DFT results

At the PET-OMAD-S (machine-learned potential) level, Pb2CSn (space group Ama2) (+1.5% biaxial strain in the (001) plane) shows an atomic volume of 26.2 A^3/atom.

According to PET-OMat-S (machine-learned potential), ZrIrCuAl (space group P42/mmc) has an atomic volume of 15.9 A^3/atom.

At the MACE-MPA-0 (machine-learned potential) level, ordered Sr2AsCl0.5Br0.5 (space group P-1) (P-1 order) shows an atomic volume of 33.0 A^3/atom.

According to PBEsol, PbGe3O8 (space group C2/m) (-1.6% uniaxial strain along [010]) has an atomic volume of 10.4 A^3/atom.

At the PBEsol level, Ti3MoIn2 (space group Cmmm) shows an atomic volume of 17.3 A^3/atom.

According to r2SCAN, Sr2CaGa2As4 (space group C2/m) has an atomic volume of 25.3 A^3/atom.

According to PBEsol, SrAg2Sn3 (space group P6/mmm) has an atomic volume of 25.6 A^3/atom.

According to r2SCAN, BeCdHg4Zn2Te8 (space group Cm) (at 4 GPa) has an atomic volume of 29.5 A^3/atom.

According to HSE06, Mg2Hg3ZnS6 (space group P3m1) (at 1 GPa) has an atomic volume of 23.5 A^3/atom.

At the r2SCAN level, Ag2CrO2 (space group P-3m1) (spins parallel) shows an atomic volume of 13.1 A^3/atom.

According to r2SCAN+D3(BJ), Hf3SSeTe4 (space group P3m1) (+0.8% biaxial strain in the (0001) plane) has an atomic volume of 28.7 A^3/atom.

According to rev-vdW-DF2, MgIn2S4 (space group R-3m) has an atomic volume of 23.9 A^3/atom. In experiments on MgIn2S4 (Fd-3m), the volume is 21.80 Å³/atom (diffraction).

At the HSE06 level, ordered In0.2Ga0.4Al0.4P (space group Imm2) shows an atomic volume of 21.5 A^3/atom.

At the r2SCAN level, BaAl2NbO6 (space group I-42m) shows an atomic volume of 10.6 A^3/atom.

At the r2SCAN level, K5HF4 (space group R-3m) shows an atomic volume of 19.3 A^3/atom.

According to PET-OMat-S (machine-learned potential), Mg3ZnSeS2Te (space group Fmm2) has an atomic volume of 25.7 A^3/atom.